YInTe2 in R-3m by HSEsol => theoretical direct band gap 1.18 eV, density 5.83 g/cm3, energy above the convex hull of competing phases 23 meV atom⁻¹
Nb3TeI3Cl4 in P3m1 by DFT (r2SCAN) => ion-clamped dielectric constant (r²SCAN) 7.14
KAg2PS4 in I-42m by r2SCAN+rVV10 => magnetization M 0.0 μ_B/atom
InGeTe3 in R-3, (0001)-oriented surface by r2SCAN+rVV10 => semilocal ionization energy 5.25 eV, depth of the conduction band minimum below the vacuum level in semilocal DFT 4.61 eV
La3YO6 in R-3, phosphorus in an interstitial position (P_i) by the study of a defect (r2SCAN, against HSE06's band edges) => defect formation energy at mid-gap under the most favorable growth conditions 1.98 eV, formation energy of the interstitial with the Fermi level at midgap, referenced to the pure element 1.37 eV
Ti3InB in Pm-3m, (111) surface by DFT (r2SCAN) => surface energy 2.4 J/m2
Li6Pt2Cu in P6/mmm by DFT (r2SCAN) => density 6.83 g/cm3, energy above the convex hull of competing phases 2 meV atom⁻¹, cohesive energy 3.13 eV per atom, Fermi-level density of states 0.27 per eV per atom
AgAlP2S6 in C2 by r2SCAN+D4 => compression modulus 35 GPa
Hf2MoO6 in P-1 by r2SCAN+rVV10 => compression modulus 247 GPa
Ni3IrGe4 in Pm by DFT (r2SCAN) => atomic volume 14 Å^3/atom
BaHgO2 in R-3m by HSE06+D3 => atomic volume 23 Å^3/atom [observed: BaHgO2 (P6322): volume 20.59 Å³/atom (diffraction)]
Fe3Pb2 in R-3m, (10-11)-oriented surface by DFT (r2SCAN) => surface energy 0.7 J/m2
SrZnBi2 in I4/mmm by r2SCAN+rVV10 => theoretical energy band gap 0.0 eV
LaRh2Sb2 in P4/nmm, neutral vacant antimony site (Va_Sb), Sb-rich by DFT (r2SCAN) => defect formation enthalpy ΔHf 1.8 eV
CdIn2GeN4 in I-42m by r2SCAN+rVV10 => theoretical direct band gap 0.44 eV
inverse spinel magnesium gallate in P4122 by hybrid DFT (HSE06) => theoretical energy band gap 4.8 eV
Cd5OS4 in I-4m2, arsenic-for-sulfur substitution (As_S) by r2SCAN, against HSE06's band edges => defect PL peak position 0.83 eV, defect capture barrier Eb (classical) 0.54 eV
ordered DySe0.5S0.5 in R3m, (01-18)-oriented surface by DFT (r2SCAN) => surface energy 1.0 J/m2
Zn2In2S5 in R3m by r2SCAN+rVV10 => theoretical energy band gap 0.4 eV [observed: band gap 2.62 eV (IIIa, 300 K, direct, E perpendicular to c, reflection)]
beta-bismuth ferrite by DFT (r2SCAN) => largest atomic magnetic moment 3.82 μB, Js 0.00 T, FM stabilisation energy against the most favourable competing order -263 meV per magnetic atom [observed: BiFeO3 (rhombohedral perovskite): saturation magnetisation 0.00616 T (weak ferromagnetism of antiferromagnet, polycrystalline film on glass); BiFeO3 (rhombohedrally distorted perovskite, R3c): ordered moment 4.11 μB (single crystal, for Fe)]
RbCu2Sb2 in C2/m by DFT (r2SCAN) => compression modulus 31 GPa
Ga2V4O9 in P-3c1 by r2SCAN+rVV10 => compression modulus 232 GPa
NaYMg30O32 in P4/mmm by DFT (r2SCAN) => magnetization M 0.0 μ_B/atom
Sc5Te2 in Cmcm, (001) surface by DFT (r2SCAN) => E_vac − EF 3.3 eV
La3Te2S in P-3m1 by r2SCAN+rVV10 => density 6.34 g/cm3, energy above the convex hull of competing phases 22 meV atom⁻¹, cohesive energy 5.49 eV per atom, Fermi-level density of states 0.66 per eV per atom
AlS (aluminum monosulfide) in R-3m by r2SCAN+rVV10 => ΔHf -1.0 eV per atom
ordered In0.5Ga1.5O3 in P-1 by QSGW with the vertex => vertex-corrected QSGW band gap 5.37 eV, Eg^dir (QSGW + vertex) 5.40 eV [observed: In0.5Ga1.5O3 (alloy): band gap 4.55 eV (film); In0.5Ga1.5O3 (alloy, monoclinic beta-Ga2O3 type (dominant), C2/m): band gap 4.55 eV (film)]
La3Ni3Sn in Cmcm by DFT (r2SCAN) => ΔHf -0.4 eV per atom
Al2VO5 in Cmcm, bands: r2scan, kelvin: 600 by r2SCAN+DMFT on the frontier bands at 600 K, paramagnetic => PM-phase bandgap Eg with the frontier bands treated in DMFT 3.0 eV, long-lived local moment along one axis from paramagnetic DMFT on the frontier bands 1 μB
MgCN2 (magnesium cyanamide) in R-3m, (11-20)-oriented surface, slab: large by the study of adsorption in HSE06 (starting from r2SCAN's structures) => adsorption energy E_ads of H at the HSE06 level 1.53 eV
V4Ru5Zn in R-3m, (10-17)-oriented surface by DFT (r2SCAN) => surface energy 2.7 J/m2
RbZnAuS2 in Cmme by r2SCAN+rVV10 => density 5.62 g/cm3, energy above the convex hull of competing phases 9 meV atom⁻¹, cohesive energy 3.39 eV per atom